First-principles data

Within PBE0@PBE, Ag2TaNbO6 in R3 (+2% biaxial strain parallel to (11-20)) is found to have a theoretical Eg of 4.5 eV. HfSSe in P3m1 was studied in revTPSS, where its theoretical Eg equals 0.6 eV. When TiO2 (Pbcn) is measured, the optical gap is 3.18 eV (nanostructure, roughly, taken as an indirect gap, at an unstated temperature, by EELS and diffuse reflectance, on a nanocrystalline powder). α-PbO2-type titanium dioxide was studied in HSEsol, where its theoretical Eg equals 4.1 eV. Within DFT-PBEsol, an ultrathin sheet of HfZrSn2S8 is found to have a theoretical Eg of 0.2 eV. Within HSE06+D3(BJ)-ATM, Zr2N2O in P21/m (started as P21/m) is found to have a theoretical Eg of 2.1 eV. Within HSEsol, CaAgAs in P-62m (+1.6% biaxial strain parallel to (0001)) is found to have a theoretical Eg of 0.2 eV. Au2ZnSnSe4 in I-42m was studied in rev-vdW-DF2, where its theoretical Eg equals 0.0 eV. Cd3HgS3Se in Pm was studied in B3PW91, where its theoretical Eg equals 1.6 eV. Measurements on GaAs (ZnS type, F-43m) find a band gap of 1.35 eV (298 K). Within DFT-HSE06, wurtzite gallium arsenide in P63mc is found to have a theoretical Eg of 1.3 eV. Within LDA (VWN), an ultrathin sheet of MoWSe4 is found to have a theoretical Eg of 1.5 eV. Ga8Te2Se3S3 in P3m1 was studied in PBE0, where its theoretical Eg equals 1.7 eV. Experiment gives unstrained VO2 (phase not stated) an optical gap of 0.6 eV (threshold of d-d transitions, semiconducting phase, optical absorption). rutile vanadium dioxide (-1.2% biaxial strain parallel to (110)) was studied in DFT (LDA), where its theoretical Eg equals 0.0 eV. Ge3SiO8 in C2 (+2% biaxial strain in the (001) plane) was studied in GW (G0W0@PBE), where its theoretical Eg equals 6.7 eV. Pb3ZrTi2O9 in P4/mmm was studied in B3LYP, where its theoretical Eg equals 3.2 eV. Within DFT-r2SCAN, ScGaO3 in R32 is found to have a theoretical Eg of 4.3 eV. Ti4Si3Ge in P2/m was studied in optB88-vdW, where its theoretical Eg equals 0.0 eV. Within DFT-PBEsol, Rb2SbBr6 (rubidium hexabromoantimonate(IV)) in Fm-3m (-2% biaxial strain parallel to (001)) is found to have a theoretical Eg of 0.0 eV. In2GaP3 in P3m1 (-1% biaxial strain parallel to (0001)) was studied in DFT-r2SCAN, where its theoretical Eg equals 0.9 eV. calcite-type cadmium carbonate (+4.5% biaxial strain parallel to (0001)) was studied in HSE06@PBE, where its theoretical Eg equals 4.2 eV. Measurements on NaNbO3 (Pm-3m) find an optical gap of 3.29 eV (cubic, powder, polymerised gel synthesis, UV-visible absorption). Within AM05, NaNbO3 (sodium niobate) in Pm-3m is found to have a theoretical Eg of 1.6 eV. Within DFT-PBE, HfVO4 in Pmc21 (-0.5% uniaxial deformation along [001]) is found to have a theoretical Eg of 0.0 eV. Experiment gives unstrained BN (zincblende, F-43m) a band gap of 6.4 eV (300 K, indirect). c-boron nitride ((001) plane strained biaxially by +2%, remaining dimensions unchanged) was studied in GW (G0W0@LDA), where its theoretical Eg equals 5.9 eV. Within HSE06@PBE, GaAlSb2 in R3m (-1% biaxial strain in the (0001) plane) is found to have a theoretical Eg of 1.2 eV. Within DFT-PBEsol, AgReO4 (silver perrhenate) in I41/a ((100) plane strained biaxially by +3.6%, remaining dimensions unchanged) is found to have a theoretical Eg of 2.0 eV. Within DFT-PBEsol, NbVN2 in P-6 (+1.5% biaxial strain parallel to (0001)) is found to have a theoretical Eg of 0.0 eV. Within DFT-PBE, BaPbSr2Hf4O12 in I4/mmm (at 15 gigapascals) is found to have a theoretical Eg of 3.7 eV. In the lab, unstrained CdTe (cubic, F-43m) shows a band gap of 1.45 eV. Within PW91, zincblende cadmium telluride in F-43m (-0.8% uniaxial deformation along [001]) is found to have a theoretical Eg of 0.6 eV. In the lab, unstrained Al2O3 (α, R-3c) shows a band gap of 8.8 eV (300 K). Within DFT-PBE, Al2O3 (alumina) in R-3 ((0001) plane strained biaxially by -4.5%, remaining dimensions unchanged) is found to have a theoretical Eg of 6.7 eV. GaAlAsSb in P3m1 (on the lattice of GaAlPSb) was studied in DFT-PBE, where its theoretical Eg equals 0.0 eV. In experiments on LaAlO3 (R-3c), the band gap is 5.6 eV (single crystal, optical measurement). Within HSEsol, rhombohedral perovskite lanthanum aluminate is found to have a theoretical Eg of 5.5 eV. Within GW (G0W0@PBE), GeSiO4 in Cmmm (+2% uniaxial strain along [100], other dimensions held) is found to have a theoretical Eg of 5.3 eV. Al2PBi in R3m was studied in AM05, where its theoretical Eg equals 0.0 eV.